Calculated properties

rubidium sodium gold silicide (RbNa2AuSi4) [I4/mcm] was studied in r²SCAN+rVV10, where its volume per atom equals 27.9 Å³ per atom.
natrochalcite-type NaCo2Mo2O10H3 was studied in r²SCAN+U, where its volume per atom equals 11.2 Å³ per atom.
Within DFT-PBE, As2O3 [P21/c] is found to have a volume per atom of 19.0 Å³ per atom. When As2O3 (P21/c) is measured, the volume is 16.25 Å³/atom (100 K, diffraction).
Within DFT-HSE06, lithium copper phosphide (Li2CuP) [P63/mmc] is found to have a volume per atom of 13.5 Å³ per atom. In experiments on Li2CuP (P63/mmc), the volume is 13.67 Å³/atom (150 K, diffraction).
Na4MnAsCl3 [P4/nmm] was studied in DFT-PBE, where its volume per atom equals 22.4 Å³ per atom.
LiSiBO4 [C2221] was studied in DFT-r2SCAN, where its volume per atom equals 9.5 Å³ per atom. In the lab, LiSiBO4 (I-4) shows a volume of 9.29 Å³/atom (diffraction).
the Yb-Au-In compound YbAuIn [P-62m] was studied in DFT-PBE, where its volume per atom equals 23.8 Å³ per atom. Experiment gives YbAuIn (P-62m) a volume of 23.06 Å³/atom (293 K, diffraction).
inverse Heusler Mn2NiGa [F-43m] was studied in DFT-r2SCAN, where its volume per atom equals 12.9 Å³ per atom.
Within DFT-r2SCAN, Ac3SiBi2 [C2/m] is found to have a volume per atom of 37.6 Å³ per atom.
the Ca-La-Al compound CaLaAl4 [F-43m] was studied in DFT-r2SCAN, where its volume per atom equals 21.9 Å³ per atom.
Within DFT-r2SCAN, gadolinium bismuth fluoride (GdBiF6) [Amm2] is found to have a volume per atom of 13.0 Å³ per atom.
CsPbIBr2 [P4/mmm] was studied in r²SCAN+rVV10, where its volume per atom equals 43.5 Å³ per atom.
Within r²SCANh, lithium beryllium nitride (LiBeN) [P21/c] is found to have a volume per atom of 8.3 Å³ per atom. As measured, LiBeN (P21/c) has a volume of 8.58 Å³/atom (diffraction).
Within DFT-r2SCAN, KCuZnAs4 [I-4m2] is found to have a volume per atom of 23.7 Å³ per atom.
Within DFT-r2SCAN, SbAsO4 [P21/c] is found to have a volume per atom of 14.2 Å³ per atom. Experimentally, SbAsO4 (P21/m) has a volume of 14.65 Å³/atom (diffraction).
Within DFT-r2SCAN, cesium barium tantalum sulfide (CsBaTa2S6) [P-3m1] is found to have a volume per atom of 25.5 Å³ per atom.